Calculated properties

Q: What does hybrid DFT (HSE06) give for N$_{2}$TiZr in Pmma?
A: The density of states within about 0.2 eV of the Fermi level is 0.240 states/eV per atom.

Task: estimate the DFT (r2SCAN) result for AgAl$_{7}$ in Cmmm (on the lattice of CuAl7).
Answer: mean distance to the nearest neighbour 2.756 Å and mean distance from the Ag site to its 12 nearest neighbours 2.793 Å

Q: What does DFT-PBEsol give for Al$_{3}$Rh$_{4}$Ti in P4/mmm?
A: The volume is 13.5 Å³ per atom.

Task: estimate the PET-OMat-S (machine-learned potential) result for CdInAlSe3Te in P1 (+1.2% uniaxial strain along [100]).
Answer: energy relative to the unstrained cell 0.376 meV/atom and uniaxial stress, positive in tension 0.326 GPa

Q: What does PET-OMAD-S (machine-learned potential) give for AlPd$_{9}$Sn$_{2}$ in P$\bar{3}$m1?
A: The transverse speed of sound in a polycrystal is 2.338 km/s and the elastic Debye temperature is 315.3 K.

Q: What does PET-OMat-S (machine-learned potential) give for B6Si in R-3m?
A: The volume is 9.3 Å³ per atom.
In the lab, B6Si (Pm-3m) shows a volume of 10.06 Å³/atom (diffraction).

Task: estimate the revTPSS result for HfInZn in P4/nmm.
Answer: volume 19.9 Å³ per atom

Task: estimate the hybrid DFT (HSE06) result for B19 PtTi (+2.25% shear strain between [100] and [010]) (remark: without LO-TO splitting).
Answer: highest zone-center phonon frequency 261 cm⁻¹

Q: What does PET-MAD-S 1.6 (machine-learned potential) give for Rh$_{3}$Ru in Pmmm?
A: The formation energy is 0.04 eV per atom.

Task: estimate the DFT-PBEsol result for Bi$_{2}$CaHfO$_{6}$ in R3 (-3.6% biaxial strain in the (0001) plane) (remark: doubtful: two programs disagree under PBEsol).
Answer: energy relative to the unstrained cell 28.46 meV/atom

Task: estimate the DFT-PBEsol result for AlAuPdZr in F$\bar{4}$3m.
Answer: Poisson's ratio (Hill average) 0.465, longitudinal speed of sound in a polycrystal 4.117 km/s, transverse speed of sound in a polycrystal 1.052 km/s and elastic Debye temperature 139.2 K

Task: estimate the DFT (r2SCAN) result for BiOsPd in F$\bar{4}$3m.
Answer: volume 20.2 Å³ per atom

Q: What does DFT-PBEsol give for AuC$_{2}$PV$_{4}$ in P$\bar{6}$m2 (remark: without LO-TO splitting)?
A: The highest zone-center phonon frequency is 691 cm⁻¹.

Task: estimate the PET-MAD-S 1.6+D3(BJ) (machine-learned potential) result for paraelectric barium aluminum oxide (-0.75% uniaxial strain along [1-100]) (remark: without LO-TO splitting).
Answer: highest zone-center phonon frequency 967 cm⁻¹

Task: estimate the PET-OMat-S (machine-learned potential) result for As$_{5}$Ga$_{4}$In in I$\bar{4}$m2.
Answer: shear modulus (Hill average) 33.04 GPa, Young's modulus (Hill average) 82.79 GPa, elastic constant C11 105.2 GPa, elastic constant C12 20.60 GPa, elastic constant C13 41.01 GPa and elastic constant C33 86.57 GPa

Q: What does HISS give for rock-salt titanium(IV) carbide in Fm$\bar{3}$m (+2% uniaxial strain along [111])?
A: The lowest optical phonon at the zone centre (negative if imaginary) is 506.2 cm⁻¹.